First-principles data

According to DFT-PBEsol, infinite-layer GdNiO₂ (pressure: 8 GPa) has an electronic DOS in a window of about ±0.2 eV centered on the Fermi energy of 0.339 states/eV per atom, an average Fermi velocity of 4.573 10⁵ m/s, a spin polarisation in the vicinity of the Fermi level of -4.49 % and a maximum local spin moment of 6.846 μ_B. According to EAM (force field), Pt₂NiCu₉ in Cmmm has a mean atomic volume of 11.7 Å³/atom. According to DFT-r2SCAN, Sn2SeSO10 in C2 (at 3 GPa) has a computed E_g of 3.08 eV. At the rev-vdW-DF2 level, Mg₄Pt₂PdAu in R-3m (remark: doubtful: the cell isn't fully relaxed) shows a mean atomic volume of 16.3 Å³/atom. At the DFT (LDA) level, C₄H₈N₂OS in P2₁/c (pressure: 4 GPa) shows a mean atomic volume of 7.3 Å³/atom. Measurements on C4H8N2OS (P21/c) at ambient pressure find a volume of 10.29 Å³/atom (298 K, diffraction). According to PET-OMat-S (machine-learned potential), MgPb₃Sn₂Te₆ in P3m1 has a mean atomic volume of 33.1 Å³/atom. According to DFT-PBEsol, IrRhNiAg in Cmm2 has a mean atomic volume of 14.0 Å³/atom. According to DFT-HSE06, TiCr₂TaC₂ in P6₃/mmc (remark: doubtful: the cells may be in different spin or electronic states, so their differences needn't come from the stated change) has an electronic DOS in a window of about ±0.4 eV centered on the Fermi energy of 0.552 states/eV per atom. At the DFT (LDA) level, AgGe in P6/mmm (remark: doubtful: it includes the strain energy of another functional's geometry) shows a ΔE_f of 0.36 eV/atom. According to vdW-DF3-opt2, Sb₃S₄ in R-3m has a mean atomic volume of 24.3 Å³/atom. According to DFT-PBEsol, Ti3Ta2AlC2 in P3m1 has a mean atomic volume of 14.1 Å³/atom. At the vdW-DF level, VO₂ in Pbcn shows an electronic DOS in a window of about ±0.4 eV centered on the Fermi energy of 0.485 states/eV per atom, a spin polarisation in the vicinity of the Fermi level of 98.81 % and a maximum local spin moment of 1.113 μ_B. At the EAM (force field) level, Ti₂PtAl₃ in Cmmm (shear strain of +1.5% between the [100] and [010] directions) (remark: doubtful: it relaxed to a cell whose proportions differ from the given one's by over 8%) shows a strain energy per atom of 0.418 meV/atom and a shear stress of 0.532 GPa. According to r2SCAN+D3(BJ), HgBr₂ in Cmc2₁ (pressure: 3 GPa) (remark: doubtful) has a unit-cell parameter b of 6.864 angstrom and a change in cell volume of -16.63 %. Experimentally, HgBr2 (Cmc21) has a = 4.628, b = 6.802, c = 12.476 Å (on the paper's own axes). At the r2SCAN-L level, Cu3Ag3Sn2Sb2 in Pm (remark: doubtful: it includes the strain energy of another functional's geometry) shows a ΔE_f of 0.13 eV/atom. According to optPBE-vdW, Mn₂AlB₂ MAB phase in Cmmm (+2.4% (100) biaxial strain, out-of-plane dimension fixed) has an electronic DOS in a window of about ±0.2 eV centered on the Fermi energy of 0.530 states/eV per atom, a spin polarisation in the vicinity of the Fermi level of 50.72 %, a maximum local spin moment of 0.492 μ_B, a strain energy per atom of 13.69 meV/atom and an average of the two in-plane principal stresses (tension taken as positive) of 9.416 GPa. Experiment gives unstrained Mn2AlB2 (Cmmm) an ordered moment of 0.71 μB (for Mn, 1.6 K, neutron powder diffraction). At the WC level, Mn₂FeAl in Fm-3m (remark: not the ground state) shows an electronic DOS in a window of about ±0.2 eV centered on the Fermi energy of 1.133 states/eV per atom, an average Fermi velocity of 1.279 10⁵ m/s, a spin polarisation in the vicinity of the Fermi level of 45.67 % and a maximum local spin moment of 2.554 μ_B. According to AM05, Rb₂LiCrI₆ in P-3m1 (-2.25% isotropic strain within the (0001) plane) has a computed E_g of 0.86 eV. At the WC level, CuAlSTe in I2₁2₁2₁ shows a hole effective mass m_h* harmonically averaged over directions of 0.336 m₀. According to DFT-HSE06, Mg2ZrTiO6 in R3 has an optical absorption threshold at 10 per micron of 5.453 eV, a R(589 nm) of 11.71 %, a real refractive index (589 nm) of 2.041, an optical extinction coefficient at a wavelength of 589 nm of 0.000, a real refractive index (193 nm) of 2.219 and an optical extinction coefficient at a wavelength of 193 nm of 0.903. At the DFT-r2SCAN level, ZrTaGaC in P-6m2 shows a theoretical density of 9.450 g/cc, a mean distance to the closest neighbouring atom of 2.393 angstrom, an a of 3.232 angstrom and a c-axis length of 27.50 angstrom. At the DFT-PBEsol level, Y₃Pd₄As₄ in Immm (lattice parameters set to Y₃Co₄As₄ values) shows an electronic DOS in a window of about ±0.4 eV centered on the Fermi energy of 0.387 states/eV per atom. At the DFT-PBEsol level, CoCu₆ in C2/m shows an a of 8.336 angstrom, a unit-cell parameter b of 2.483 angstrom, a c-axis length of 7.600 angstrom, a theoretical density of 9.349 g/cc, a mean distance to the closest neighbouring atom of 2.483 angstrom and an angle between the a and c axes of the conventional cell of 96.25 deg. According to DFT-r2SCAN, Sr₆In₂O in Fm-3m (-1% strain applied along the [111] axis) has a mean atomic volume of 33.6 Å³/atom.